Calculated properties

According to PBEsol, orthorhombic Ga3AlP3Sb (No. 25) has a calculated energy band gap of 0.7 eV.
At the MS2 level, trigonal YScO3 (No. 156) (remark: doubtful: it includes the strain energy of another functional's geometry) shows a formation energy from the elements of -3.7 eV per atom.
In experiments on bulk SiO2 (P42/mnm), the optical gap is 8.75 eV (single crystal, 290 K, optical absorption threshold). At the PBE0@PBE level, the (0001) surface of alpha-quartz SiO2 (P3221) (9.1 Å film) shows a calculated Eg^dir of 6.452 eV.
According to HSE06@PBE, the (001) surface plane of B1 KF (slab thickness = 10.8 Å) has an electron affinity (EA) of 0.7 eV.
According to r2SCAN+rVV10, the (11-20) surface plane of hexagonal LaI (No. 194) (slab thickness = 4.0 Å) has a workfunction of 2.7 eV.
At the PBE+D3(BJ) level, TaSnS4 (P2/m) shows an atomic volume of 21 A^3/atom.
At the PBE level, the (100) surface of NbMo (Cmmm) (12.9 Å film) (remark: doubtful) shows an average DOS within approximately ±0.2 eV of the Fermi level of 1.000 states/eV per atom.
At the r²SCAN level, the (001) surface of ScGaO3 (Pnma) (5.0 Å film) shows an ionization energy of 6.8 eV.
At the SCAN level, the neutral As vacancy (next to 1 Ga and 3 In) in trigonal InGaAsSb (No. 156) (32-site supercell) (remark: doubtful: the moment doesn't fit the electron count, so bands are partly filled on this k-mesh) shows a total magnetic moment per cell of 0.556 μ_B and a maximum local spin moment of 0.064 μ_B.
As measured, GeS (orthorhombic (GeS-type, Pnma)) has an ionisation energy of 5.7 eV (photoemission). At the PBE0@PBE level, an ultrathin sheet of alpha-GeS (thickness of 3 layers) shows an ionization energy of 5.6 eV.
At the PET-OMat-S (machine-learned potential) level, PdTeSe (P3m1) shows an atomic volume of 23 A^3/atom.
According to PW91, η-AuSn4 (Ccce) has a calculated energy band gap of 0.0 eV.